MgHg2ZnTe4 (#115) (under uniaxial strain of -0.5% in the [001] direction) was studied in HSE06, where its a equals 4.559 Å, its cell length c equals 12.79 Å, its D_calc equals 6.255 g cm⁻³, its average nearest-neighbour interatomic distance equals 2.762 Å, its minimum distance from Hg to its nearest neighbors equals 2.830 Å and its longest Hg–X distance (X = first-shell neighbor) equals 2.832 Å.
C8H18N4O6 (P21/c) (at 0.5 GPa) was studied in r2SCAN+D3(BJ), where its a equals 7.635 Å, its lattice parameter b equals 6.319 Å, its cell length c equals 12.69 Å, its D_calc equals 1.570 g cm⁻³, its average nearest-neighbour interatomic distance equals 1.126 Å and its minimum distance from H to its nearest neighbors equals 1.017 Å. As measured, C8H18N4O6 (P21/c) has a = 7.84, b = 6.46, c = 13.77 Å (250 K, neutron diffraction structure, on the paper's own axes).
Within r2SCAN+rVV10, ScSb3Se6 (#166) is found to have an a of 3.988 Å, a cell length c of 115.9 Å, a D_calc of 5.520 g cm⁻³, an average nearest-neighbour interatomic distance of 2.778 Å, a minimum distance from Sc to its nearest neighbors of 2.630 Å and a longest Sc–X distance (X = first-shell neighbor) of 2.871 Å.
Within PBEsol, Ni4Pt4Cu (I4/mmm) (+3% biaxial strain in the (110) plane) is found to have an a of 7.876 Å, a cell length c of 3.779 Å, a D_calc of 15.32 g cm⁻³, an average nearest-neighbour interatomic distance of 2.561 Å, a minimum distance from Cu to its nearest neighbors of 2.597 Å and a longest Cu–X distance (X = first-shell neighbor) of 2.721 Å.
CoPd4Ni2Cu (#99) (biaxially strained by -1% in the (001) plane) was studied in PBEsol, where its a equals 2.645 Å, its cell length c equals 14.48 Å, its D_calc equals 10.91 g cm⁻³, its average nearest-neighbour interatomic distance equals 2.593 Å, its minimum distance from Pd to its nearest neighbors equals 2.585 Å and its longest Pd–X distance (X = first-shell neighbor) equals 2.645 Å.
Mg5ZnS4Te2 (#156) was studied in HSE06, where its a equals 4.162 Å, its cell length c equals 20.36 Å, its D_calc equals 3.101 g cm⁻³ and its average nearest-neighbour interatomic distance equals 2.494 Å.
Ce2Se2BrCl (#115) (under uniaxial strain of -1% in the [001] direction) was studied in PBEsol, where its a equals 4.334 Å, its cell length c equals 7.707 Å, its D_calc equals 6.350 g cm⁻³, its average nearest-neighbour interatomic distance equals 2.928 Å, its minimum distance from Se to its nearest neighbors equals 2.896 Å and its longest Se–X distance (X = first-shell neighbor) equals 3.779 Å.
Within r2SCAN, Ga7N2As3Sb2 (#160) is found to have an a of 3.879 Å, a cell length c of 67.67 Å, a D_calc of 5.560 g cm⁻³, an average nearest-neighbour interatomic distance of 2.278 Å, a minimum distance from N to its nearest neighbors of 1.931 Å and a longest N–X distance (X = first-shell neighbor) of 1.946 Å.
MgAu5Zn2 (#139) was studied in PBEsol (remark: doubtful), where its a equals 4.186 Å and its cell length c equals 14.71 Å.
La4As2SbBi (#10) (under uniaxial strain of +2.4% in the [100] direction) was studied in r2SCAN, where its a equals 8.003 Å, its lattice parameter b equals 4.491 Å, its cell length c equals 7.816 Å, its D_calc equals 6.498 g cm⁻³, its average nearest-neighbour interatomic distance equals 3.166 Å and its minimum distance from As to its nearest neighbors equals 3.121 Å.
Within r2SCAN+D3(BJ), Hf4ZrS5Se5 (#156) is found to have an a of 3.698 Å, a cell length c of 30.20 Å, a D_calc of 6.316 g cm⁻³ and an average nearest-neighbour interatomic distance of 2.596 Å.
Within HSE06+D3, C4F6 (#166) (at 1.5 gigapascals) is found to have an a of 7.402 Å, a cell length c of 7.808 Å, a D_calc of 2.179 g cm⁻³, an average nearest-neighbour interatomic distance of 1.310 Å, a minimum distance from F to its nearest neighbors of 1.340 Å and a longest F–X distance (X = first-shell neighbor) of 1.340 Å.
Within HSE06+D3, LiBiO2 (#11) is found to have an a of 5.021 Å, a lattice parameter b of 3.532 Å, a cell length c of 6.568 Å, a D_calc of 7.194 g cm⁻³, an average nearest-neighbour interatomic distance of 1.941 Å and a β (conventional cell) of 100.7 degrees.
Within PBEsol, ferric sulfide (Fe2S3) (#12) is found to have an a of 5.708 Å, a lattice parameter b of 9.707 Å, a cell length c of 5.606 Å, a D_calc of 4.758 g cm⁻³, an average nearest-neighbour interatomic distance of 2.206 Å and a β (conventional cell) of 110.9 degrees. In the lab, Fe2S3 (phase not stated) shows a density of 4.3 g/cm³ (293 K).
nitronium nitrate (nitrogen pentoxide) (#194) (at 1 gigapascals) was studied in HSE06+D3, where its a equals 5.403 Å, its cell length c equals 6.360 Å, its D_calc equals 2.231 g cm⁻³, its average nearest-neighbour interatomic distance equals 1.195 Å, its minimum distance from N to its nearest neighbors equals 1.122 Å and its longest N–X distance (X = first-shell neighbor) equals 1.249 Å. In the lab, N2O5 (P63/mmc) at ambient pressure shows a = 5.41, c = 6.57 Å (213 K). In the lab, N2O5 (hexagonal, P63/mmc) at ambient pressure shows a density of 2.05 g/cm³ (288 K).
Ta4Au (Fmmm) (-0.8% biaxial strain in the (001) plane) was studied in r2SCAN, where its a equals 3.419 Å, its lattice parameter b equals 4.532 Å, its cell length c equals 22.93 Å, its D_calc equals 17.21 g cm⁻³, its average nearest-neighbour interatomic distance equals 2.838 Å and its minimum distance from Au to its nearest neighbors equals 2.838 Å.
Within r2SCAN, Y3PdZn2 (#123) is found to have an a of 3.546 Å, a cell length c of 10.58 Å, a D_calc of 6.292 g cm⁻³, an average nearest-neighbour interatomic distance of 3.049 Å, a minimum distance from Zn to its nearest neighbors of 3.060 Å and a longest Zn–X distance (X = first-shell neighbor) of 3.546 Å.
C6H6BrN (#11) (at 3 gigapascals) was studied in r2SCAN+D3(BJ), where its a equals 5.861 Å, its lattice parameter b equals 5.942 Å, its cell length c equals 7.500 Å, its D_calc equals 2.188 g cm⁻³, its average nearest-neighbour interatomic distance equals 1.197 Å and its minimum distance from N to its nearest neighbors equals 1.306 Å. Experimentally, C6H6BrN (P21/m) has a = 6.189, b = 6.614, c = 7.835 Å (single crystal, 120 K, single-crystal X-ray diffraction, on the paper's own axes).
lacunar spinel Ti4GaS8 was studied in r2SCAN, where its a equals 9.971 Å, its D_calc equals 3.468 g cm⁻³ and its average nearest-neighbour interatomic distance equals 2.341 Å.
Within r2SCAN, Mg2Sc2Pt3 (#166) (biaxially strained by +1.5% in the (0001) plane) is found to have an a of 4.647 Å, a cell length c of 21.16 Å, a D_calc of 9.110 g cm⁻³, an average nearest-neighbour interatomic distance of 2.684 Å, a minimum distance from Pt to its nearest neighbors of 2.651 Å and a longest Pt–X distance (X = first-shell neighbor) of 3.153 Å.
Within PBEsol, triiron aluminide (Fe3Al) (#139) (spin-unpolarized) is found to have an a of 3.991 Å, a cell length c of 10.76 Å, a D_calc of 7.537 g cm⁻³ and an average nearest-neighbour interatomic distance of 2.367 Å. Measurements on Fe3Al (DO3, Fm-3m) find a density of 6720 kg/m³ (nominal Fe3Al, alloy listed with about 2.5 wt% Cr and 1 wt% Nb).
Within r2SCAN, In5Al3P4Sb4 (#160) (biaxially strained by +0.8% in the (0001) plane) is found to have an a of 4.333 Å, a cell length c of 84.06 Å, a D_calc of 4.614 g cm⁻³, an average nearest-neighbour interatomic distance of 2.566 Å, a minimum distance from In to its nearest neighbors of 2.548 Å and a longest In–X distance (X = first-shell neighbor) of 2.836 Å.
Within r2SCAN, magnesium orthosilicate (Mg2SiO4) (#164) (under uniaxial strain of -1.5% in the [1-100] direction) is found to have an a of 5.868 Å, a cell length c of 4.782 Å, a D_calc of 3.243 g cm⁻³, an average nearest-neighbour interatomic distance of 1.762 Å, a minimum distance from O to its nearest neighbors of 1.616 Å and a longest O–X distance (X = first-shell neighbor) of 1.656 Å. Experimentally, unstrained Mg2SiO4 (Pnma) has a density of 3.222 g/cm³ (300 K).
Within r2SCAN, LiHg2InSe2S2 (#81) (biaxially strained by +1% in the (001) plane) is found to have an a of 5.974 Å, a cell length c of 11.72 Å, a D_calc of 5.916 g cm⁻³, an average nearest-neighbour interatomic distance of 2.516 Å, a minimum distance from In to its nearest neighbors of 2.494 Å and a longest In–X distance (X = first-shell neighbor) of 2.594 Å.
Within r2SCAN+D3(BJ), NbPt2S4Se2 (#12) (at 6 gigapascals) is found to have an a of 17.84 Å, a lattice parameter b of 3.519 Å, a cell length c of 5.233 Å, a D_calc of 7.780 g cm⁻³, an average nearest-neighbour interatomic distance of 2.412 Å and a minimum distance from Pt to its nearest neighbors of 2.359 Å.
Cr3Al4 (#139) (biaxially strained by -0.8% in the (001) plane) was studied in PBEsol, where its a equals 2.967 Å, its cell length c equals 20.88 Å, its D_calc equals 4.768 g cm⁻³, its average nearest-neighbour interatomic distance equals 2.510 Å, its minimum distance from Cr to its nearest neighbors equals 2.418 Å and its longest Cr–X distance (X = first-shell neighbor) equals 2.653 Å.
SrCu4Sn2 (#140) was studied in r2SCAN, where its a equals 8.184 Å, its cell length c equals 7.737 Å, its D_calc equals 7.424 g cm⁻³, its average nearest-neighbour interatomic distance equals 2.642 Å, its minimum distance from Sn to its nearest neighbors equals 2.650 Å and its longest Sn–X distance (X = first-shell neighbor) equals 2.734 Å. As measured, it has a = 8.176, c = 7.799 Å (single crystal, diffraction).
Within HSE06, wurtz-kesterite copper zinc silicon sulfide is found to have an a of 6.144 Å, a lattice parameter b of 6.409 Å, a cell length c of 9.649 Å, a D_calc of 3.950 g cm⁻³, an average nearest-neighbour interatomic distance of 2.205 Å and a β (conventional cell) of 129.5 degrees. When it is measured, a = 6.134 Å (synchrotron powder X-ray diffraction, on the paper's own axes). When Cu2ZnSiS4 (α, orthorhombic) is measured, the density is 3.94 g/cm³ (experimental density).
Hg2Zn3S5 (R3m) (-2% uniaxial strain along [1-100]) was studied in HSE06, where its a equals 3.910 Å, its cell length c equals 49.36 Å, its D_calc equals 5.693 g cm⁻³, its average nearest-neighbour interatomic distance equals 2.383 Å, its minimum distance from S to its nearest neighbors equals 2.332 Å and its longest S–X distance (X = first-shell neighbor) equals 2.530 Å.
Within r2SCAN, CaGa4O7 (C2/c) is found to have an a of 13.15 Å, a lattice parameter b of 9.148 Å, a cell length c of 5.636 Å, a D_calc of 4.366 g cm⁻³, an average nearest-neighbour interatomic distance of 1.873 Å and a β (conventional cell) of 104.8 degrees.
Within r2SCAN, Y2Cu4As5 (I4/mmm) (+1.6% uniaxial strain along [110]) is found to have an a of 3.956 Å, a cell length c of 25.11 Å, a D_calc of 6.817 g cm⁻³, an average nearest-neighbour interatomic distance of 2.601 Å, a minimum distance from As to its nearest neighbors of 2.436 Å and a longest As–X distance (X = first-shell neighbor) of 3.033 Å.
Within r2SCAN, ThTlCuSe3 (#63) is found to have an a of 4.197 Å, a lattice parameter b of 14.53 Å, a cell length c of 10.94 Å, a D_calc of 7.335 g cm⁻³ and an average nearest-neighbour interatomic distance of 2.694 Å. In the lab, ThTlCuSe3 (Cmcm) shows a = 4.168, b = 14.223, c = 10.848 Å (100 K, diffraction, on the paper's own axes).